## monoclinic Na2CoNiF6 [C2]
PBE+U results
volume: 13.2 Å³/atom

## tetragonal BaNiSnTe4 [I-4], under biaxial strain of +0.75% in the (001) plane
PBE results
volume: 32.5 Å³/atom

## hexagonal ordered W0.5Mo0.5O2 [P-6m2]
r²SCAN+D3(BJ)-ATM results
volume: 11.5 Å³/atom

## monoclinic Sb2S3 (antimony trisulfide) [C2/m], under uniaxial strain of -1.5% in the [100] direction
PBE+D3(BJ) results
volume: 23.7 Å³/atom
expt.: unstrained Sb2S3 (Pnma): volume 24.16 Å³/atom (diffraction)

## α-Mg3Bi2 [P-3m1]
SevenNet-l3i5+D3(BJ) (machine-learned potential) results
volume: 27.5 Å³/atom

## monoclinic In2SiGeO7 [Cm], under uniaxial strain of +1.6% in the [001] direction
MACE-MPA-0 (machine-learned potential) results
volume: 13.0 Å³/atom

## MnBiO4 [Cmcm]
PET-MAD-S 1.6 (machine-learned potential) results
volume: 11.4 Å³/atom

## trigonal ordered In0.375Al0.625N [P3m1]
r²SCAN results
volume: 12.3 Å³/atom

## Ga6P5As [P3m1], +2% biaxial strain in the (0001) plane
PET-OMAD-S (machine-learned potential) results
volume: 21.2 Å³/atom

## orthorhombic ordered AlAs0.75Sb0.25 [Amm2]
r²SCAN results
volume: 24.5 Å³/atom

## monoclinic ordered In0.75Ga0.25P [Cm], under biaxial strain of +1% in the (100) plane
PBE results
volume: 25.4 Å³/atom

## tetragonal zirconium oxysulfide [P4/nmm]
PBE results
volume: 13.9 Å³/atom
expt.: ZrOS (P213): volume 15.40 Å³/atom (diffraction)

## monoclinic CdMnS2 [Cm]
vdW-DF-cx results
volume: 23.2 Å³/atom

## rhombohedral BiSbSe2Te [R3m], under biaxial strain of +1.5% in the (0001) plane
r²SCAN+D3(BJ) results
volume: 30.1 Å³/atom

## tetragonal La2FeAlO6 [P4/mmm]
PET-OMat-S (machine-learned potential) results
volume: 11.3 Å³/atom

## tetragonal Li2PbSbBi [P4mm]
PET-OMAD-S (machine-learned potential) results
volume: 27.6 Å³/atom